Calculated properties

DFT-r2SCAN run on Cd5S3SeTe (Imm2, #44) finished: V/N = 27.9 Å³/atom
r2SCAN+rVV10 run on Mo3TiSe2Te6 (P3m1, #156), uniaxial strain ε = -2% along [1-100] finished: V/N = 24.6 Å³/atom
r2SCAN+rVV10 run on silver lanthanum ruthenium germanide (AgLaRu2Ge2) (P4mm, #99) finished: V/N = 19.3 Å³/atom
mBEEF run on mercury indium selenide (HgIn2Se4) (P-42m, #111) finished: V/N = 30.3 Å³/atom [experimental value: HgIn2Se4 (I-4): volume = 28.00 Å³/atom (diffraction)]